Hf3Co2Zn3 (P31m), neutral vacant cobalt site, calculated in a cell of 24 atoms by r²SCAN => N(E) within ~0.4 eV of EF 0.613 states/eV per atom
CoPt4Ni2Cu (P4mm), substitutional manganese impurity at the nickel site (site 2 of 2), 12.5% Mn doping by PBEsol => length of lattice vector a 2.690 Å, c 14.41 Å, ⟨d⟩ from the doped site to its 12 NNs 2.641 Å, volume change per atom 0.431 %
HfZrAg2 (Cmm2) by PET-OMat-S (machine-learned potential) => GH 47.47 GPa, E_Hill 123.8 GPa, second-order elastic constant C11 138.4 GPa, second-order elastic constant C12 89.44 GPa, second-order elastic constant C13 87.11 GPa, second-order elastic constant C33 141.5 GPa
Y4Zn2Ge2AsN7 (Cm), two dopants in close proximity by PET-MAD-S 1.6+D3(BJ) (machine-learned potential) => E_int of the pair (< 0 for attraction) 4.378 eV
Ba3Fe2AlO9 (P-3m1), substitutional strontium impurity at the barium site (site 2 of 2), 1 of 9 replaced by SCAN+rVV10 (remark: doubtful: it includes the strain energy of another functional's geometry) => substitutional energy -0.51 eV
Y2Se2Te (Immm) by PBEsol => cell volume per atom 30.9 Å³ per atom
AlGa7C6 (Pm) by r²SCAN0 (remark: doubtful: it includes the strain energy of another functional's geometry) => E_mix (ref. Al4C3 and Ga4C3, both R-3m) 5.434 meV/atom
Cd4OF6 (P42/nmc), Cl substituting for F (site 1 of 2), 1 in 24 by PBEsol => substitutional energy 2.40 eV
bismuth pyrotitanate (Bi2Ti2O7) (C2/m), (110) slab, 16.7 Å thick layer by LDA (remark: doubtful: it includes the strain energy of another functional's geometry) => specific surface energy 0.77 J m⁻²
Hf2TiNi4Si4 (Immm), neutral Si vacancy (next to 2 Hf, 6 Ni and 1 Ti), 33-atom cell by r²SCAN => mean outward displacement of first-shell atoms from the defect site -0.047 Å, maximum change in position of a host atom 0.116 Å
SrHfB2C2 (P-3m1) by PBEsol => N(E) within ~0.4 eV of EF 0.178 states/eV per atom
HfTi3Mn2 (P4/mmm) by r²SCAN => N(E) within ~0.4 eV of EF 1.129 states/eV per atom
Fe3Pt2, thin film exposing the (001) face, approximately 9 Å thick, {100} in cubic notation, with ruthenium replacing the outermost iron by PBEsol => N(E) within ~0.2 eV of EF 1.429 states/eV per atom, spin polarisation of the electronic states near the Fermi level -9.16 %, maximum local spin moment 2.853 μ_B
Ge5Si3C2 (Imm2) by PBEsol => incompressibility 104 GPa
Y3Al2 (P4/mbm), neutral aluminum antisite on the yttrium site (6-fold site), calculated in a cell of 30 atoms by HSE06 => N(E) within ~0.4 eV of EF 0.764 states/eV per atom
LaFeCN (P4/nmm), substitutional cobalt impurity at the iron site, 1 of 8 replaced by PBEsol (remark: doubtful: the cells may be in different spin or electronic states, so their differences needn't come from the stated change) => substitutional energy -0.22 eV
Na2CrF4(010) (P21/c), 18.7 Å thick layer by r²SCAN => specific surface energy 0.47 J m⁻²
MgLaSn (P4/nmm) by HSE06 => theoretical electronic band gap 0.00 eV
Ba2SiS4 (Ama2), neutral S-on-Si antisite, 28-atom cell by r²SCAN => theoretical largest energy gap near the Fermi level 1.638 eV, theoretical energy gap between occupied and unoccupied states 1.638 eV
β-MoGe2 (I4/mmm), Zn substituting for Ge, 1 in 18 by r²SCAN+rVV10 => substitutional energy 0.43 eV
calcium metatantalate (CaTa2O6) (C2/m) by MACE-MPA-0+D3(BJ) (machine-learned potential) => cell volume per atom 13.9 Å³ per atom [observed: CaTa2O6 (Pnma): volume 12.41 Å³/atom (diffraction)]
Nb7Ru(100) (I4/mmm), 11.4 Å thick layer by PBEsol => E_vac − EF 4.48 eV
RhTeBr (P21/m) by LDA (remark: doubtful: it includes the strain energy of another functional's geometry) => ΔHf -0.52 eV/atom
Mn4Co3Ni (Fmm2) by PBEsol => N(E) within ~0.4 eV of EF 1.256 states/eV per atom, E_mix (ref. MnCo and MnNi, both Pmma) 9.494 meV/atom